Simulation summary

Within PET-MAD-S 1.6 (machine-learned potential), YWN3 (space group Pmc21, orthorhombic) is found to have a volume of 12.8 Å³/atom. ZrTiTe4 (space group C2/m) (+2.4% uniaxial strain along [100]) was studied in DFT-LDA (remark: without LO-TO splitting), where its highest zone-center phonon frequency equals 249 cm-1. MgNiCuZn (space group F-43m, cubic) (at 7.5 gigapascals) was studied in WC, where its density of states within about 0.2 eV of the Fermi level equals 0.393 states/eV per atom and its mean Fermi velocity equals 8.159 10⁵ m/s. Experimentally, unstrained Cu2SiS3 (Cc) has a band gap of 2.56 eV (powder). Within r²SCAN+D3(BJ), Cu2SiS3 (space group Cmc21, orthorhombic) (+0.75% (010) biaxial strain) is found to have a theoretical band gap of 1.51 eV. TiCu2Ge (space group P4/mmm, tetragonal) was studied in vdW-DF-cx, where its volume equals 13.4 Å³/atom. Within GGA-PBEsol, MgTiRuIr (space group F-43m, cubic) ((111) plane strained biaxially by +2%, remaining dimensions unchanged) (remark: without LO-TO splitting) is found to have a highest zone-center phonon frequency of 338 cm-1. Within GGA-PBEsol, Ti2Pt2Au2InAl (space group P-4m2, tetragonal) (at the lattice parameters of Ti2Pt2Cu2InAl) is found to have a density of states within about 0.2 eV of the Fermi level of 0.570 states/eV per atom. Be4Br6ICl (space group P1, triclinic) was studied in r²SCAN+D3(BJ) (remark: doubtful), where its hole mass (harmonic mean over directions) equals 1.802 m_e. MgZrTa (space group Cmme, orthorhombic) was studied in r²SCAN, where its volume equals 20.9 Å³/atom. Within MS2, Cs3RbAu2HCl (space group Pm, monoclinic) (remark: doubtful: it includes the strain energy of another functional's geometry) is found to have a formation energy of -0.59 eV/atom. When NaO (P-62m) is measured, the highest zone-centre phonon is 794 cm⁻¹ (powder, Raman). NaO (disodium peroxide) (space group C2/m, monoclinic) was studied in r²SCAN (remark: without LO-TO splitting), where its highest zone-center phonon frequency equals 850 cm-1. Within PBEsol+SOC, Mg4RhAg (space group P4/mmm, tetragonal) is found to have a density of states within about 0.2 eV of the Fermi level of 0.284 states/eV per atom. Within GGA-PBEsol, Al2AsSb (space group R3m, rhombohedral) is found to have a mean electron effective mass of 0.10 m_e. Within GGA-PBEsol, W4Rh (space group I4/m, tetragonal) (remark: without LO-TO splitting) is found to have a highest zone-center phonon frequency of 195 cm-1. alpha-yttrium dicarbide (+2% [110] uniaxial strain, lateral dimensions fixed) was studied in HSE, where its density of states within about 0.2 eV of the Fermi level equals 0.226 states/eV per atom, its mean Fermi velocity equals 10.44 10⁵ m/s, its energy relative to the unstrained cell equals 3.463 meV/atom and its uniaxial stress, positive in tension equals 3.873 GPa. YSc2In2N5 (space group Cm, monoclinic) was studied in r²SCAN+D3(BJ), where its mean electron effective mass equals 0.48 m_e.